* wurtzite AlAs: PET-OMAD-S (machine-learned potential) volume 22.9 Å³/atom; vs experimental value: AlAs (F-43m): volume 22.67 Å³/atom (diffraction)